Sr₃CoIrO₆ (R3̄c, No. 167) by GGA-PBEsol → formation energy from the elements -2.00 eV per atom
Sr₂TiSnO₆ (P4/mmm, No. 123) by vdW-DF-C09 (remark: doubtful) → hole effective mass (harmonic mean over directions) 1.253 m_0
3C-silicon carbide (F4̄3m, No. 216) by GGA-PBEsol (remark: without LO-TO splitting) → highest optical phonon frequency at Γ 788 cm⁻¹ [measured: highest zone-centre phonon 797.5 cm⁻¹ (3C (zinc blende), 292 K, FTIR reflectance)]
NiSiC (F4̄3m, No. 216) by GGA-PBEsol → average DOS within approximately ±0.2 eV of the Fermi level 0.284 states/eV per atom, average Fermi velocity 4.876 10⁵ m/s
K₂WF₄Cl₂ (P4/mmm, No. 123) by GGA-PBE → formation energy from the elements -1.76 eV per atom
ordered NbWS₀.₅Se₃.₅ (P3m1, No. 156) by r²SCAN+D3(BJ)-ATM → average DOS within approximately ±0.4 eV of the Fermi level 0.364 states/eV per atom
Li7NbO6 (R3), -2% biaxial strain in the (0001) plane by PET-OMat-S (machine-learned potential) → V/N 9.2 Å³/atom
BiAlO3 (Cm) by SCAN (remark: doubtful: it includes the strain energy of another functional's geometry) → formation energy from the elements -2.17 eV per atom
ordered CdS₀.₂₅Se₀.₂₅Te₀.₅ (P3m1, No. 156), -1% uniaxial strain parallel to [0001] by optB88-vdW → V/N 32.0 Å³/atom
CO2 (Fm-3m) by LDA → V/N 7.0 Å³/atom [measured: CO2 (Pa-3): volume 14.82 Å³/atom (150 K, diffraction)]
PtSn (Pm3̄m, No. 221) by GGA-PBEsol → C44 3.57 GPa, VRH Poisson's ratio 0.482, longitudinal acoustic velocity (polycrystalline average) 3.251 km s⁻¹, transverse wave speed c_T in a polycrystalline solid 0.602 km s⁻¹, Debye temperature (elastic) 77.61 K
WTe₂ (tungsten ditelluride) (R3m, No. 160) by rev-vdW-DF2 → theoretical direct gap E_g,dir 1.105 eV
tetragonal tungsten trioxide (P4/nmm, No. 129) by GGA-PBE → V/N 14.1 Å³/atom [measured: volume 13.83 Å³/atom (diffraction)]
PbTi2SnO6 (P4mm) by r²SCAN → a 5.414 Å, lattice constant c 4.537 Å, ρ 6.464 g cm⁻³, mean nearest-neighbour distance 1.970 Å, shortest Ti–neighbor distance in the first coordination shell 1.734 Å, maximum first-shell Ti–neighbour separation r_max 1.734 Å
GeO₂ (germanium dioxide) (I4̄m2, No. 119) by GGA-PBE → m_e* 0.54 m_0
Ag (silver) by PBE+D3 (remark: doubtful) → average DOS within approximately ±0.2 eV of the Fermi level 0.264 states/eV per atom
Li₂MnV₃O₈ (R3m, No. 160), -1% uniaxial strain parallel to [0001] by GGA-PBE → net magnetization 0.57 μB/atom
ordered Sc₀.₅In₀.₅N (R3̄m, No. 166), (0001) in-plane biaxial strain of +0.5% by GGA-PBE → lowest ω_opt(Γ) (< 0 if imaginary) 96.02 cm⁻¹, average high-frequency dielectric constant 10.03, long-wavelength index of refraction (isotropic average) 3.167
GaAlO₃ (R3c, No. 161), +1.6% (0001) biaxial strain, out-of-plane dimension fixed by MACE-MPA-0 (machine-learned potential) → energy difference ΔE with respect to the unstrained lattice 8.202 meV per atom, mean in-plane stress (negative in compression) 8.505 GPa
MgZnF4 (Cmmm), -2.25% biaxial strain in the (001) plane, other dimensions held by LDA → theoretical direct gap E_g,dir 5.151 eV
ordered Ge₀.₂₅Si₀.₇₅ (Cm, No. 8), +1% uniaxial strain parallel to [001] by GGA-PBE → a 10.87 Å, unit cell dimension b 3.905 Å, lattice constant c 13.04 Å, ρ 2.825 g cm⁻³, mean nearest-neighbour distance 2.382 Å, shortest Ge–neighbor distance in the first coordination shell 2.390 Å
ordered Cr₂S₁.₅Se₁.₅ (R3, No. 146), +0.8% uniaxial strain parallel to [0001] by r²SCAN → V/N 18.7 Å³/atom
Sr₂SiN₂Cl₂ (C2/m, No. 12) by LDA → formation energy from the elements -1.81 eV per atom
stannite CuZn₂GaS₄, +1.5% uniaxial strain parallel to [001] by PET-OMat-S (machine-learned potential) → energy difference ΔE with respect to the unstrained lattice 0.846 meV per atom, σ_uniaxial (tensile > 0) 0.919 GPa
Co₁₀Pd₅Ni (Pm, No. 6), -1% uniaxial strain parallel to [001] by GGA-PBEsol → maximum first-shell Pd–neighbour separation r_max 2.725 Å, average lateral strain 0.288 %
Cu (Fm-3m), +3% biaxial strain in the (110) plane by GGA-PBE → V/N 12.4 Å³/atom [measured: unstrained Cu (Fm-3m): volume 11.83 Å³/atom (diffraction)]
HfZr2TiSe8 (R3m), at 6 GPa by MACE-MPA-0 (machine-learned potential) → V/N 20.2 Å³/atom
Ta₆AlSi (Pm3̄, No. 200) by LDA (remark: doubtful: it includes the strain energy of another functional's geometry) → formation energy from the elements -0.17 eV per atom
Sn2OF2 (C2/m) by LDA → V/N 17.2 Å³/atom [measured: volume 18.87 Å³/atom (diffraction)]
ordered W₀.₅Mo₀.₅SSe (P6̄m2, No. 187), (0001) in-plane biaxial strain of -0.5% by PET-OMAD-S+D3(BJ) (machine-learned potential) → lowest ω_opt(Γ) (< 0 if imaginary) 36.78 cm⁻¹
Ru4RhCoAl6 (P4mm), +2.25% biaxial strain in the (001) plane by GGA-PBEsol → out-of-plane strain normal to (001) -1.660 %
TiMo₅ (P4/mmm, No. 123), +2% uniaxial strain parallel to [100] by GGA-PBE (remark: doubtful: the k-mesh, or the interpolation on it, may be too coarse) → average DOS within approximately ±0.2 eV of the Fermi level 0.563 states/eV per atom